{"formula": "Ga₂AlN₃", "sg": "Cm", "case": "(100) plane strained biaxially by -4.5%", "xc": "HSE06@PBE", "theoretical smallest direct gap [eV]": 3.851, "experimental value": "Ga2AlN3 (alloy, P63mc): band gap 4.09 eV (film, photoluminescence peak)"}
{"formula": "Sn₂Ti₂S₇Se", "sg": "P3m1", "xc": "PBE+D3(BJ)", "density [g/cm³]": 4.355, "mean distance to the nearest neighbour [Å]": 2.534, "lattice constant a [Å]": 3.483, "lattice constant c [Å]": 23.11, "mean distance from the Ti site to its 6 nearest neighbours [Å]": 2.496}
{"formula": "rock-salt hafnium(III) nitride", "xc": "PBEsol", "remark": "without LO-TO splitting", "highest zone-center phonon frequency [cm⁻¹]": 511}
{"formula": "PdAu", "sg": "Pm3̄m", "xc": "PBEsol", "remark": "without LO-TO splitting", "highest zone-center phonon frequency [cm⁻¹]": 177}
{"formula": "Ni2Cu3", "sg": "C2/m", "case": "+1.5% biaxial strain in the (100) plane", "xc": "PBEsol", "longest distance from Ni to its first shell of neighbours [Å]": 2.556, "strain normal to the (100) plane [%]": -1.322}
{"formula": "ZrSiO4", "sg": "F-43m", "xc": "r2SCAN", "mean electron effective mass [electron masses]": 0.66}
{"formula": "Cu₂InAlO₄", "sg": "C2/m", "xc": "LDA", "mean electron effective mass [electron masses]": 0.53}
{"formula": "In₃AuSn", "sg": "Cm", "xc": "PBEsol", "shortest distance from Sn to its first shell of neighbours [Å]": 3.118, "longest distance from Sn to its first shell of neighbours [Å]": 3.498}
{"formula": "BaSrZr₂O₆", "sg": "P4/mmm", "case": "6 GPa", "xc": "PBE", "volume [Å³ per atom]": 14.3}
{"formula": "HfTi₂O₆", "sg": "C222", "xc": "PBEsol", "remark": "doubtful", "hole mass (harmonic mean over directions) [m_e]": 1.750}
{"formula": "ordered Sn₀.₅Ge₀.₅S₂", "case": "2D sheet", "xc": "HSEsol", "theoretical band gap [eV]": 1.74}
{"formula": "pyrite-type iron ditelluride", "xc": "LDA", "volume [Å³ per atom]": 19.8, "experimental value": "FeTe2 (Pnnm): volume 21.44 Å³/atom (diffraction)"}
{"formula": "Sc₃BiO₆", "sg": "R3", "case": "uniaxial strain ∥ [0001]: +1.5%", "xc": "HSE06", "theoretical band gap [eV]": 4.26}
{"formula": "carborundum", "sg": "P6₃/mmc", "case": "uniaxial strain ∥ [112̄0]: +2%", "xc": "LDA", "lowest optical phonon at the zone centre (negative if imaginary) [cm⁻¹]": 142.8}
{"formula": "LiNbO3-type lithium metatantalate", "case": "(0001) plane strained biaxially by +1%", "xc": "GLLB-SC", "remark": "doubtful", "mean electron effective mass [electron masses]": 1.25}
{"formula": "Na₃V₆N₁₁", "sg": "P4bm", "case": "4 GPa", "xc": "PBEsol", "hole mass (harmonic mean over directions) [m_e]": 1.523}